First-principles data

crystal & space group & case & theory & volume [Å³ per atom] & lab value \\
\hline
Ga3AlN4 & Cm & - & GFN1-xTB (tight binding) & 12.8 & - \\
Sc4CuAgAl2 & P4/mmm & - & LDA & 18.1 & - \\
PtTl$_4$ & No. 229 & at 3 GPa & PBEsol & 26.6 & - \\
Zn3P2 & Pn-3m & - & AM05 & 17.7 & Zn3P2 (P42/nmc): volume 18.59 Å³/atom (diffraction) \\
TiPdPt$_2$Si$_3$Ge & No. 6 & -1.5% [001] uniaxial strain & PBEsol & 15.3 & - \\
TaCrN2 & P4/mmm & - & SevenNet-l3i5 (machine-learned potential) & 10.0 & - \\
Mo$_2$Fe & No. 69 & +1% [001] uniaxial strain & EAM (force field) & 14.5 & - \\
Hf$_4$Ti$_3$N$_7$ & No. 166 & - & MACE-MPA-0 (machine-learned potential) & 10.8 & - \\
InGa3O6 & Cm & - & PBE & 12.4 & - \\
TbAl$_4$ & No. 74 & (001) plane strained biaxially by -3% & MACE-MPA-0 (machine-learned potential) & 18.3 & - \\
TaSbO$_5$ & No. 63 & at 1.5 GPa & PET-MAD-S 1.6 (machine-learned potential) & 17.8 & - \\
Ag3Cu2NiSn2 & Pmm2 & -1% biaxial strain in the (010) plane & LDA & 15.3 & - \\
BAlNSb & No. 25 & - & LDA & 14.1 & - \\
PdNiGe$_2$ & No. 11 & (001) plane strained biaxially by -1.5% & LDA & 14.0 & - \\
CaSnMoO6 & P312, trigonal & - & r2SCAN & 13.3 & - \\
AuAlBr4 & R-3m & - & PBE+D3(BJ) & 25.1 & - \\
MgCdZn$_2$O$_4$ & No. 6 & +2% [001] uniaxial strain & LDA & 12.5 & - \\
MnFe$_2$Co$_2$Ni$_7$ & No. 47 & (001) plane strained biaxially by -3% & PET-OMat-S (machine-learned potential) & 10.8 & - \\
Ca4Li2PbBi & R-3m & - & PET-OMAD-S (machine-learned potential) & 27.8 & - \\
EuPd$_2$Ge$_2$ & No. 129 & (110) plane strained biaxially by -1.5% & PBE & 19.4 & - \\
YSc$_2$N$_3$ & No. 71 & - & PBEsol & 12.2 & - \\
lead hafnium oxide (PbHfO$_3$) & No. 160 & - & MACE-MPA-0 (machine-learned potential) & 14.7 & PbHfO3 (Pbam): volume 14.12 Å³/atom (diffraction) \\
Ba$_2$TiSnO$_6$ & No. 99 & - & PET-MAD-S 1.6+D3(BJ) (machine-learned potential) & 13.4 & - \\
Cd$_4$SSe$_2$Te & No. 156 & - & Stillinger-Weber (force field) & 28.4 & - \\